DFT results

Compound & Space group & System & experimental value & Theory & Remark & Result \\
\hline
HgTl$_2$SiSe$_4$ & I-42m & - & - & HSE06 & - & calculated VBM–CBM gap 0.80 eV \\
La2PdCu & P4/mmm & - & - & r²SCAN & - & density of states within about 0.2 eV of the Fermi energy 0.857 states/eV per atom; average Fermi velocity 4.402 10⁵ m/s \\
WReSe$_2$Te$_2$ & P3m1 & - & - & r2SCAN+rVV10 & - & enthalpy of formation -0.14 eV atom⁻¹ \\
RuPtAl2 & P4/mmm & - & - & optPBE-vdW & - & elastic-constant Debye temperature T$_D$ 434.1 K \\
cubic ReO$_3$ & Pm-3m & - & volume 13.02 Å³/atom (diffraction) & LDA & - & volume per atom 13.2 Å³/atom \\
YCu2GeAs & I4mm & - & - & r²SCAN & - & enthalpy of formation -0.56 eV atom⁻¹ \\
ScTiInAl & I4/mmm & on the lattice of ZrScInAl & - & HSE06 & - & total magnetic moment per atom 0.49 Bohr magnetons per atom \\
Ga$_2$AgZr & P4/mmm & at 1.5 GPa & - & vdW-DF3-opt1 & - & volume per atom 17.0 Å³/atom \\
Sc$_2$S$_3$ & R-3c & - & - & r²SCAN & without LO-TO splitting & maximum zone-center phonon frequency (no LO-TO splitting) 350 1/cm \\
GaPd$_3$Ba$_2$ & Pmm2 & - & - & r2SCAN+SOC & - & volume per atom 26.4 Å³/atom \\
Zr6NiIn2 & P-62m & - & - & SevenNet-l3i5 (machine-learned potential) & - & enthalpy of formation -0.29 eV atom⁻¹ \\
Ga$_2$Ta$_3$B$_2$ & Immm & - & - & r²SCAN & doubtful & Γ-point frequency of the computational cell's topmost phonon branch 851.7 1/cm \\
In$_2$N & R-3m & - & - & LDA & - & density of states within about 0.2 eV of the Fermi energy 0.261 states/eV per atom \\
Cs2LiInCl6 & P-3m1 & +1.5% uniaxial strain along [1-100] & - & vdW-DF-cx & - & lowest Γ-point phonon frequency excluding acoustic modes (imaginary reported as negative) 41.01 1/cm \\
RbRhTe2 & R-3m & on the lattice of KRhTe2 & - & M06-HF & - & calculated minimum direct energy gap 5.608 eV \\
AlBrI$_2$ & Cm & - & - & HSE06+D3 & - & lowest Γ-point phonon frequency excluding acoustic modes (imaginary reported as negative) 29.16 1/cm \\
Bi$_3$ScAs$_4$O$_{16}$ & P2 & - & - & HISS & - & mixing energy relative to BiAsO$_4$ and ScAsO$_4$ in the Pbcn structure 15.80 meV atom⁻¹ \\
Ga2SbBi & I-42d & - & - & LDA & - & density of states within about 0.2 eV of the Fermi energy 0.031 states/eV per atom \\
MoAs$_2$ & C2/m & C2 before optimization & - & PET-OMAD-S (machine-learned potential) & - & incompressibility 144 GPa \\
Al$_2$GaAs$_3$ & P3m1 & cell parameters taken from InAl$_2$As$_3$ & - & HSE06 & - & calculated minimum direct energy gap 1.503 eV \\
FeB$_2$ & P6$_3$/mmc & - & - & PET-MAD-S 1.6 (machine-learned potential) & without LO-TO splitting & maximum zone-center phonon frequency (no LO-TO splitting) 753 1/cm \\
Ta2MoIr & Fm-3m & - & - & HSE06 & - & density of states within about 0.2 eV of the Fermi energy 0.511 states/eV per atom; average Fermi velocity 4.911 10⁵ m/s \\
Sc$_3$SiC & Pm-3m & - & - & HSE06 & without LO-TO splitting & maximum zone-center phonon frequency (no LO-TO splitting) 567 1/cm \\
Ag2HgGeS2Te2 & Fmm2 & - & - & GGA-PBEsol & - & volume per atom 26.7 Å³/atom \\
L21 SnCo$_2$Sc & - & - & ordered moment 0.55 μB (for Co, magnetization at 5 K) & HSE06 & - & density of states within about 0.2 eV of the Fermi energy 0.494 states/eV per atom; DOS spin polarization near E$_F$ -56.35 %; largest atomic spin magnetic moment 1.797 μB \\
TaPdCu4 & F-43m & - & - & HSE06 & doubtful: it includes the strain energy of another functional's geometry & enthalpy of formation -0.08 eV atom⁻¹ \\
HfTaNi4Si4 & Cmmm & at 5 GPa & - & HSE06 & - & density of states within about 0.2 eV of the Fermi energy 0.333 states/eV per atom \\
Zn$_3$MgHg$_2$S$_6$ & Cm & - & - & GGA-PBEsol & - & lowest Γ-point phonon frequency excluding acoustic modes (imaginary reported as negative) 19.89 1/cm \\
Pt$_3$HfMg$_2$ & P4/mmm & - & - & MACE-MPA-0 (machine-learned potential) & - & volume per atom 17.0 Å³/atom \\
InAgMg$_2$Te$_4$ & I-42m & - & - & WC & - & calculated minimum direct energy gap 1.062 eV \\
BiRhHf & F-43m & - & - & SevenNet-l3i5+D3(BJ) (machine-learned potential) & - & longitudinal sound speed in the polycrystalline material 3.897 km s⁻¹; transverse sound velocity v$_t$ of the polycrystalline aggregate 1.668 km s⁻¹; elastic-constant Debye temperature T$_D$ 201.8 K \\
BaSiF$_6$ & Fm-3m & (001) plane strained biaxially by +4.5%, remaining dimensions unchanged & - & LDA & - & calculated VBM–CBM gap 6.31 eV \\